formula	space group	theory	volume [Å³/atom]	expt.
HoB2C2	#127	DFT (r2SCAN)	10.0	volume 10.09 Å³/atom (diffraction)